Simulation summary

TiPd7 (space group I4/mmm), -1.2% biaxial strain in the (100) plane | PET-OMAD-S (machine-learned potential) | atomic volume: 14.4 Å3/atom
AgIn2NiBi2 (space group F222) | LDA | atomic volume: 21.5 Å3/atom
cubic SrGeF6 (strontium hexafluorogermanate) (space group Fm-3m, No. 225), -1.2% biaxial strain in the (111) plane | SevenNet-0 (machine-learned potential) | atomic volume: 18.9 Å3/atom
Cs3RbAs4H4 (space group P1), at 1 GPa | LDA | atomic volume: 23.5 Å3/atom
VPt2 (space group I4/mmm) | HSE06 | atomic volume: 14.6 Å3/atom; vs lab value: VPt2 (Immm): volume = 14.39 Å³/atom (diffraction)
rhombohedral ordered Mg0.25Cd0.5Zn0.25O (space group R3m, No. 160) | PBEsol | atomic volume: 13.9 Å3/atom
tetragonal ordered Ba0.5Ca0.5Te (space group P4/mmm, No. 123) | LDA | atomic volume: 36.0 Å3/atom
In2CoNiSb2 (space group R3m), -1% biaxial strain in the (10-10) plane | N12 | atomic volume: 18.9 Å3/atom
tetragonal LaAgN (space group P4/nmm, No. 129) | r2SCAN | atomic volume: 18.7 Å3/atom
TlGaO2Cl2 (space group C2/c) | r2SCAN+D4 | atomic volume: 18.7 Å3/atom
tetragonal B2PAs (space group I-42d, No. 122), -4.5% uniaxial strain along [110] | PBEsol | atomic volume: 12.1 Å3/atom
monoclinic BaSrHf3O8 (space group Cm, No. 8) | PBEsol | atomic volume: 15.5 Å3/atom
cubic KAgNaIrH6 (space group F-43m, No. 216) | PBEsol | atomic volume: 10.9 Å3/atom
rhombohedral ordered CdSe0.8Te0.2 (space group R3m, No. 160) | LDA | atomic volume: 28.7 Å3/atom
trigonal Cu2NbAs2 (space group P-3m1, No. 164) | MACE-MPA-0 (machine-learned potential) | atomic volume: 16.4 Å3/atom
monoclinic Cd3Sc3As3SeS2 (space group Cm, No. 8) | r2SCAN | atomic volume: 27.4 Å3/atom